At the DFT-PBE level, hexagonal Cu10 Sc1 Sr1 (P6/mmm) (uniaxial strain ε = -3% along [0001]) shows a length of lattice vector a of 5.134 Å, a cell length c of 7.956 Å, a density of 7.024 g/cm3, an average nearest-neighbor distance ⟨dNN⟩ of 2.547 Å, a minimum first-shell coordination distance d_min of Sr of 2.964 Å and a maximum distance from Sr to its first-shell neighbors of 3.269 Å.
According to DFT-r2SCAN, trigonal Ag1 In1 (P3m1) (under biaxial strain of +2.4% in the (0001) plane, other dimensions fixed) (remark: doubtful: the k-mesh, or the interpolation on it, may be too coarse) has a DOS within ~0.2 eV of EF of 0.335 states/eV per atom.
According to revPBE, tetragonal Al4 Cu1 Ni1 (P4/mmm) has a DOS within ~0.2 eV of EF of 0.361 states/eV per atom.
According to DFT-PBE, HfZrGe2O8 (I-4) (+1.5% biaxial strain in the (100) plane) has a theoretical minimum vertical band gap of 4.110 eV.
At the DFT-HSE06 level, trigonal Mg2 S3 Se1 Zn2 (P3m1) (+1.6% (0001) biaxial strain) shows a theoretical band gap of 3.07 eV.
At the r2SCAN+D3(BJ) level, wurtzite CdSe (P63mc) shows a compression modulus of 54 GPa. In experiments on CdSe (P63mc), the bulk modulus is 53.2 GPa (ultrasonics).
According to PET-OMAD-S (machine-learned potential), LiPd2As (Fm-3m) has an atomic volume of 13.8 Å3/atom.
According to WC, MnCoPdNi (Pmm2) (-3% biaxial strain in the (001) plane) has a DOS within ~0.2 eV of EF of 0.844 states/eV per atom, an average Fermi velocity of 2.641 10⁵ m/s, a DOS spin polarization near EF of -44.81 % and a maximum local spin moment of 3.300 μ_B.
According to PBE+D4, Ga4AlAs4Sb (Imm2) (-2.4% uniaxial strain along [001]) has an atomic volume of 23.7 Å3/atom.
At the EAM (force field) level, AuCu I shows a compression modulus of 123 GPa. In experiments on AuCu (alloy, Fm-3m), the bulk modulus is 163 GPa ((C11+2C12)/3 from measured elastic constants).
According to PET-OMAD-S (machine-learned potential), tetragonal C3 Ge1 (P-4m2) has an elastic constant C44 of 246.5 GPa, a Poisson's ratio (Hill) of 0.170, a HV (empirical estimate) of 33.62 GPa, a longitudinal acoustic velocity (polycrystalline average) of 10.29 km s⁻¹, a transverse wave speed cT in a polycrystalline solid of 6.486 km s⁻¹ and a Debye characteristic temperature from elastic data of 1040 K.
At the rSCAN level, portlandite (CaH2O2) (-1.5% (0001) biaxial strain) shows a harmonic mean of the directional hole effective masses of 1.295 m0.
At the WC level, AgLiO (P63/mmc) (on the lattice of NaLiO) (remark: doubtful) shows a DOS within ~0.2 eV of EF of 0.135 states/eV per atom.
According to DFT (LDA), rhombohedral ordered InTe0.5S0.5 (R-3m) has an atomic volume of 25.1 Å3/atom.
At the MS2 level, α-ThSi2-type SrSi2 (uniaxial strain ε = +1.2% along [001]) shows a DOS within ~0.2 eV of EF of 0.281 states/eV per atom.
According to DFT-PBEsol, tetragonal Ca1 Mg1 Sn2 (P4/mmm) (using the CaZnSn2 cell parameters) has a theoretical band gap of 0.00 eV.